{"formula": "PdBi2", "sg": "I4/mmm", "case": "-3.6% axial strain in the [110] direction", "xc": "DFT (LDA)", "volume [Å³ per atom]": 23.8, "lab value": "unstrained PdBi2 (I4/mmm): volume = 24.46 Å³/atom (diffraction)"}
{"formula": "Sc2GeTe4", "sg": "R3m", "case": "[1-100], [0001] shear strain component = +4.5%", "xc": "DFT (LDA)", "density of states within about 0.2 eV of the Fermi level [states/eV per atom]": 0.232, "energy relative to the unstrained cell [meV/atom]": 3.902, "shear stress [GPa]": 1.031}
{"formula": "Zr2NSe", "sg": "P4/mmm", "case": "on the lattice of Zr2NS", "xc": "optB88-vdW", "density of states within about 0.2 eV of the Fermi level [states/eV per atom]": 0.533, "mean Fermi velocity [10⁵ m/s]": 7.774}
{"formula": "CdSnSSe", "sg": "Pm", "case": "-3% isotropic strain within the (001) plane", "xc": "rev-vdW-DF2", "density of states within about 0.2 eV of the Fermi level [states/eV per atom]": 0.146, "energy relative to the unstrained cell [meV/atom]": 13.98, "mean in-plane stress, positive in tension [GPa]": -3.658}
{"formula": "Ge2InGaTe5", "sg": "P3m1", "xc": "DFT-PBE", "calculated band gap [eV]": 0.00}
{"formula": "AgLuSSe", "sg": "I41md", "xc": "DFT-PBE", "mean electron mass [electron masses]": 0.20}
{"formula": "Heusler InCo2Fe", "sg": "Fm-3m", "case": "+3% isotropic strain within the (001) plane", "xc": "PET-OMat-S (machine-learned potential)", "volume [Å³ per atom]": 13.6, "lab value": "unstrained InCo2Fe (Fm-3m): volume = 11.67 Å³/atom (diffraction)"}
{"formula": "MnCrP2", "sg": "P-3m1", "xc": "DFT-PBE", "density of states within about 0.2 eV of the Fermi level [states/eV per atom]": 0.610, "mean Fermi velocity [10⁵ m/s]": 2.823, "spin polarisation near the Fermi level [%]": -6.25, "largest spin moment on one atom [μB]": 1.605}
{"formula": "TiHfPb2O6", "sg": "Pmm2", "case": "+0.8% isotropic strain within the (001) plane", "xc": "MS2", "remark": "doubtful", "hole mass (harmonic mean over directions) [m_e]": 0.546}
{"formula": "cubic calcium zirconium trioxide", "sg": "Pm-3m", "xc": "DFT-r2SCAN", "lattice constant a [Å]": 4.112, "density [g/cm³]": 4.283, "mean distance to the nearest neighbour [Å]": 2.226, "shortest distance from Zr to its first shell of neighbours [Å]": 2.056, "longest distance from Zr to its first shell of neighbours [Å]": 2.056, "lab value": "a = 4.02 Å (diffraction); CaZrO3 (perovskite type, Pnma): density = 4.621 g/cm³ (X-ray cell volume)"}
{"formula": "AlBNAs", "sg": "R3m", "xc": "DFT-PBEsol", "energy of formation [eV per atom]": -0.61}
{"formula": "PtSSe", "case": "freestanding sheet", "xc": "HSE06@PBE", "calculated band gap [eV]": 2.26}
{"formula": "Hg3AsSe4I", "case": "sheet", "xc": "HSE06@PBE", "remark": "doubtful", "ionization potential [eV]": 6.22}
{"formula": "InNi2ZrCd", "sg": "Cmmm", "case": "+0.5% axial strain in the [001] direction", "xc": "MACE-MPA-0 (machine-learned potential)", "remark": "doubtful: it relaxed to a cell whose proportions differ from the given one's by over 8%", "energy relative to the unstrained cell [meV/atom]": 0.068, "uniaxial stress, positive in tension [GPa]": 0.201}
{"formula": "tin(II) selenide (SnSe)", "sg": "Pm-3m", "xc": "PET-OMAD-S (machine-learned potential)", "volume [Å³ per atom]": 23.4, "lab value": "SnSe (Fm-3m): volume = 27.27 Å³/atom (diffraction)"}
{"formula": "PdCo3Fe4", "sg": "P4/mmm", "xc": "EAM (force field)", "remark": "doubtful: it relaxed to a cell whose proportions differ from the given one's by over 8%", "shear modulus (Hill average) [GPa]": 65.16, "Young's modulus (Hill average) [GPa]": 175.1, "elastic constant C11 [GPa]": 313.8, "elastic constant C12 [GPa]": 77.73, "elastic constant C13 [GPa]": 168.5, "elastic constant C33 [GPa]": 218.5}